Mg3Hf2 (R-3m, rhombohedral) was studied in DFT (r2SCAN), where its volume equals 22.7 Å³ per atom.
TaFeNiAl (F-43m, cubic) was studied in mBEEF, where its formation energy equals -0.47 eV per atom.
Within AM05, Na3AsS4 (sodium thioarsenate) (Pmn21, orthorhombic) is found to have a calculated band gap of 2.04 eV.
4H-SnS2 (P63mc) (+4.5% biaxial strain in the (0001) plane) was studied in GW (G0W0@PBE), where its calculated band gap equals 1.55 eV. Experiment gives unstrained SnS2 (4-layer polytype, P63mc) a band gap of 2.22 eV (optical absorption).
Within DFT (r2SCAN), VMoP2 (Pmc21, orthorhombic) is found to have an electron-phonon coupling constant λ of 0.576 and an electrons' mean free path at 300 K of 2.549 nm.
Within vdW-DF3-opt1, LaIr2Al3 (P6/mmm) is found to have a formation energy of -0.77 eV per atom.
MgLa2 (Cmcm, orthorhombic) was studied in DFT (PBEsol) (remark: without LO-TO splitting), where its highest zone-center phonon frequency equals 194 cm⁻¹.
VMo6 (R-3m, rhombohedral) was studied in hybrid DFT (HSE06), where its volume equals 15.1 Å³ per atom.
Within MACE-MPA-0 (machine-learned potential), AlSnSe2 (I4/mcm, tetragonal) is found to have a formation energy of -0.65 eV per atom.
Within HSE12, Ge2C3 (C2/m, monoclinic) is found to have a highest zone-centre vibration of the computed cell of 977.4 cm⁻¹.
Within hybrid DFT (HSE06), BaNi2P2 (I4/mmm) is found to have a calculated band gap of 0.00 eV. In experiments on it, the band gap is 0 eV (a metal, no gap).
Within DFT (r2SCAN), SnGeSSe (R3m, rhombohedral) is found to have a mean electron effective mass of 0.27 electron masses.
ordered Al0.5Ga0.5P (Pmn21, orthorhombic) was studied in DFT (r2SCAN), where its volume equals 20.4 Å³ per atom.
Within HSE06+D3(BJ), As2Se3 (arsenic(III) selenide) (P-3m1, trigonal) is found to have a calculated smallest direct gap of 0.784 eV. As measured, As2Se3 (phase not stated) has a smallest direct gap of 2.2 eV (single crystal, optical absorption and photoconduction).
Bi3SbIn4O12 (Pm) was studied in hybrid DFT (HSE06), where its energy of mixing from BiInO3 and SbInO3 in the Pnma structure equals 2.991 meV/atom.
Within DFT (PBEsol), Ag2Zn2TeO6 (C2/m) (at 8 GPa) is found to have a longest distance from Ag to its first shell of neighbours of 2.155 Å and a change in volume of -12.01 %.
CsTaO3 (caesium tantalate) (Pm-3m, cubic) was studied in DFT (PBEsol), where its Poisson's ratio (Hill average) equals 0.230, its longitudinal speed of sound in a polycrystal equals 6.455 km/s, its transverse speed of sound in a polycrystal equals 3.821 km/s and its elastic Debye temperature equals 526.6 K.
SrTe (strontium telluride) (P63/mmc, hexagonal) (under an applied pressure of 1.5 GPa) was studied in TASK, where its calculated smallest direct gap equals 3.366 eV. Experimentally, SrTe (Fm-3m) at ambient pressure has a smallest direct gap of 3.6 eV (optical spectroscopy).
InGa3Te2Se2 (R3m) was studied in r2SCAN+D4, where its calculated band gap equals 0.61 eV.
Sr5MgSeS5 (Cm, monoclinic) was studied in DFT (PBEsol), where its formation energy equals -2.01 eV per atom.
YNiGe (P63/mmc, hexagonal) was studied in DFT (PBEsol), where its density equals 6.897 g/cm³, its mean distance to the nearest neighbour equals 2.592 Å, its lattice constant a equals 4.151 Å, its lattice constant c equals 7.108 Å and its mean distance from the Ge site to its 3 nearest neighbours equals 2.396 Å.
Hf3Zn2Sn (P4/mmm, tetragonal) was studied in hybrid DFT (HSE06), where its calculated band gap equals 0.00 eV.
Within PET-OMAD-S (machine-learned potential), Y4Sn2N (I4/mmm, tetragonal) is found to have a volume of 24.3 Å³ per atom.
WV3S8 (P-6m2, hexagonal) (with the lattice vectors of WMo3S8) was studied in rVV10, where its lowest optical phonon at the zone centre (negative if imaginary) equals 14.81 cm⁻¹.